{"formula": "hexagonal CdTe", "case": "(11-20) face, 11.7 Å slab", "xc": "GGA-PBE", "⟨dNN⟩ [Å]": 2.820, "vertical distance between the film's topmost and bottommost nuclei [Å]": 9.706, "shortest interatomic distance [Å]": 2.781}
{"formula": "In2AlNP2", "sg": "P3m1", "xc": "GGA-PBEsol", "remark": "without LO-TO splitting", "maximum zone-center phonon frequency (no LO-TO splitting) [cm^-1]": 508}
{"formula": "Fe", "sg": "Im-3m", "case": "(110) face, 13.6 Å slab", "xc": "LDA", "surface energy [J/m2]": 3.14, "expt.": "Fe (δ, Im-3m): mean surface energy 2.22 J/m² (high temperature, printed temperature unit doubtful)"}
{"formula": "B2 NiMn", "sg": "Pm-3m", "case": "(110) face, 8.1 Å slab", "xc": "GGA-PBE", "D(E) averaged from about 0.2 eV below to about 0.2 eV above EF [states/eV per atom]": 0.598, "spin polarisation in the vicinity of the Fermi level [%]": -22.04, "maximum atom-resolved spin moment [Bohr magnetons]": 3.565}
{"formula": "alpha-MoGe2", "case": "(001) face, 12.8 Å slab", "xc": "LDA", "D(E) averaged from about 0.2 eV below to about 0.2 eV above EF [states/eV per atom]": 0.373}
{"formula": "In2Ga2S3Se", "sg": "P3m1", "case": "+1.5% biaxial strain in the (0001) plane", "xc": "vdW-DF-cx", "calculated widest band gap in the vicinity of the Fermi level [eV]": 0.541, "calculated electronic gap between occupied and empty levels [eV]": 0.541}
{"formula": "Zn2SiO4", "sg": "Pbam", "xc": "GGA-PBEsol", "average volume per atom [Å3/atom]": 9.2, "expt.": "Zn2SiO4 (R-3): volume 12.46 Å³/atom (diffraction)"}
{"formula": "Mn6Ni16Ge7", "sg": "Fm-3m", "case": "Pb substituting for Ge (site 1 of 2), 1 in 7", "xc": "LDA", "remark": "doubtful: the average over energy may be far from the value at the Fermi level itself, and can even change the other way", "spin polarisation in the vicinity of the Fermi level [%]": -12.39}